According to rev-vdW-DF2, Mo3ReS6Se2 (P3m1) (+4.5% biaxial strain in the (0001) plane) has a total energy per atom referenced to zero strain of 42.70 meV atom⁻¹ and a mean biaxial stress (tension positive) of 7.573 GPa.
According to DFT (PBEsol), CuHV2O6 (R3) has a directionally averaged hole effective mass (harmonic mean) of 1.311 m0.
According to r2SCAN meta-GGA, ferroelectric LiTaO3 (R3c) has a volume of 10.5 Å³ per atom. Measurements on it find a volume of 10.56 Å³/atom (diffraction).
At the PBE+D3(BJ) level, Hf2SSe2Te (P3m1) (at 1 GPa) shows an electronic density of states near the Fermi level (within about 0.2 eV) of 0.205 states/eV per atom.
According to DFT-LDA, WVS4 (P-6m2) (remark: doubtful: it includes the strain energy of another functional's geometry) has a ΔEf of -1.22 eV per atom.
According to SevenNet-l3i5 (machine-learned potential), Cd3Zn5S8 (P3m1) (remark: without LO-TO splitting) has a maximum zone-center phonon frequency (no LO-TO splitting) of 314 cm-1.
At the MACE-MPA-0 (machine-learned potential) level, CdMg3O4 (Pm) shows a frequency of the lowest Γ-point optical mode (negative values denote imaginary frequencies) of 84.10 cm-1.
At the optB88-vdW level, zinc-blende SiGe (-1.6% biaxial strain in the (001) plane) shows a volume of 21.7 Å³ per atom.
At the r2SCAN meta-GGA level, Li2CdSiS4 (I-4) shows a theoretical energy gap of 3.71 eV. Experiment gives Li2CdSiS4 (Pmn21) a band gap of 3.76 eV.
According to SevenNet-l3i5 (machine-learned potential), ZrWN2 (P-3m1) has a ΔEf of -0.73 eV per atom.
According to DFT (PBE), TaNbP2 (Imm2) has a d_max from Nb to its first coordination shell of 2.544 Å.
At the r2SCAN meta-GGA level, MnFe2Ni3 (C2/m) (-1% biaxial strain in the (100) plane) shows a theoretical energy gap of 0.00 eV.
At the SevenNet-0 (machine-learned potential) level, Na2TeO (P31m) (remark: doubtful: it relaxed to a cell whose proportions differ from the given one's by over 8%) shows a ΔEf of -0.90 eV per atom.
At the vdW-DF-cx level, AuBiH4 (Cmmm) shows an electronic density of states near the Fermi level (within about 0.2 eV) of 0.243 states/eV per atom.
According to DFT (PBE), EuPd2Ge2 (P4/nmm) (-0.75% biaxial strain in the (110) plane) has a total magnetic moment per atom of 1.38 μB/atom.
According to DFT (PBEsol), CaPb3 (Pm-3m) has a ΔEf of -0.36 eV per atom.